First-principles data

P in Cmce; RPBE; density of states within about 0.4 eV of the Fermi energy: 0.073 states/eV per atom
PbCl2 in Fm-3m, -1.5% uniaxial strain along [110]; MACE-MPA-0 (machine-learned potential); cell volume per atom: 29 Å^3/atom; vs experiment: unstrained PbCl2 (Pnma): volume = 25.91 Å³/atom (diffraction)
Ag2K2SeTe in P4mm; HSE06@PBE; theoretical minimum direct band gap: 1.441 eV
Ba2InNbO6 in P4/mmm, (001) plane strained biaxially by +0.5%; GGA-PBE (remark: doubtful: the gap is so narrow that the bands may be inverted); electron effective mass: 0.47 m0